Simulation summary

Crystal & Space group & Theory & Result & experiment \\
\hline
K3Ni2F10 & Pmmm & r²SCAN+U & mean atomic volume 17.2 Å³ per atom & - \\
K$_2$MgZrS$_4$ & P2/m, No. 10 & GGA-PBE & density 2.85 g/cm^3; energy above the convex hull of competing phases 16 meV/atom; E$_{coh}$ per atom 4.18 eV atom⁻¹ & - \\
MgSnF$_6$ & Fm$\bar{3}$m, No. 225 & r²SCAN+rVV10 & magnetic moment 0.00 μB/atom & - \\
MnRuBr$_5$ & P1, No. 1 & r²SCAN+U+rVV10 & highest magnetic moment on any atom 4.44 Bohr magnetons; spontaneous magnetization 0.00 T; energy gain of the FM state over the most stable alternative spin configuration -30 meV per magnetic atom & - \\
CdS$_2$O$_7$ & P$\bar{1}$, No. 2 & r²SCAN & E$_{form}$ -1.41 eV atom⁻¹ & - \\
Ni$_5$O$_8$ & C2/m, No. 12 & r²SCAN & density 5.77 g/cm^3; E$_{coh}$ per atom 4.56 eV atom⁻¹ & - \\
KCrO$_3$F & Cc, No. 9 & r²SCAN+rVV10 & E$_{form}$ -2.21 eV atom⁻¹ & - \\
SrCu$_2$As$_2$ & I4/mmm, No. 139 & HSE & calculated energy gap 0.00 eV & band gap 0 eV (a metal, no gap) \\
Pd₂SmP₂ & I4/mmm & PBEsol with Hubbard-I f levels & calculated band gap in the Hubbard-I approximation (zero or set by a 4f level) 0.0 eV & - \\
monoclinic LiBO$_2$ & - & r²SCAN & E$_{form}$ -2.52 eV atom⁻¹ & formation enthalpy -1032.2 kJ/mol (298.15 K) \\
ZrMn$_6$Sn$_4$Ge$_2$ & P6/mmm, No. 191 & r²SCAN & magnetic moment 0.00 μB/atom & - \\
NaMn$_3$O$_6$ & P1, No. 1 & r²SCAN & mean atomic volume 10.8 Å³ per atom & - \\
Fe$_2$OCl$_4$ & C2/m, No. 12 & r²SCAN & magnetic moment 0.00 μB/atom & - \\
LiCr$_2$O$_4$ & Pmc2$_1$, No. 26 & r²SCAN+U & energy above the convex hull of competing phases 11 meV/atom & - \\
AgBeAlTe$_3$ & Cc, No. 9 & HSE & mean atomic volume 27.7 Å³ per atom & - \\
VFe6Ge6 & P6/mmm & GGA-PBE & E$_{form}$ -0.13 eV atom⁻¹ & - \\